Computed values

Zn2MgS2Te [Imm2, no. 44], -1.6% uniaxial strain along [100]
functional: GLLB-SC
calculated E_gap: 2.06 eV

Al3In3P2Sb4 [P3m1, no. 156], at 3 GPa
functional: optB88-vdW
calculated E_gap: 0.00 eV

PbBr3 [C2/m, no. 12], +1.12% shear strain between [100] and [010]
functional: r²SCAN+rVV10+SOC
calculated E_gap: 2.05 eV

Al2ScSi [I-4m2, no. 119]
functional: TPSS
calculated E_gap: 0.00 eV

ZnIrTiY [F-43m, no. 216], on the lattice of YScIrZn
functional: hybrid DFT (HSE06)
calculated E_gap: 0.00 eV

CGeSi6 [Cm]
functional: DFT (r2SCAN)
calculated E_gap: 0.00 eV

CaLa2VO6 [R-3]
functional: M06-SX
calculated E_gap: 3.55 eV

ZnMnHg2S2Se2 [Cm, no. 8]
functional: hybrid DFT (HSE06)
remark: not the ground state
calculated E_gap: 0.98 eV

AgPdO2 [P2/m, no. 10]
functional: optPBE-vdW
remark: doubtful: the gap is so narrow that the bands may be crossed or inverted
calculated E_gap: 0.07 eV

Ga3AlP2N2 [Pm]
functional: hybrid DFT (HSE06)
calculated E_gap: 1.01 eV

ordered Cd0.5Zn0.5S0.5Se0.5 [Pmm2, no. 25]
functional: hybrid DFT (HSE06)
calculated E_gap: 2.02 eV
experiment: Cd0.5Zn0.5S0.5Se0.5 (wurtzite, P63mc): band gap = 2.43 eV (film, 300 K, optical transmission)

MgLi2SiSe3S [P1, no. 1]
functional: hybrid DFT (HSE06)
calculated E_gap: 3.98 eV

Cd3PBrI2 [Pm]
functional: DSH
calculated E_gap: 2.88 eV

AlCuBe2Te4 [I-42m, no. 121], at 1.5 GPa
functional: r²SCAN+SOC
calculated E_gap: 1.62 eV

AlCuNi2 [P4/mmm, no. 123]
functional: DFT (PBEsol)
calculated E_gap: 0.00 eV

Ga2CS [P-4m2, no. 115]
functional: PBE0
calculated E_gap: 1.77 eV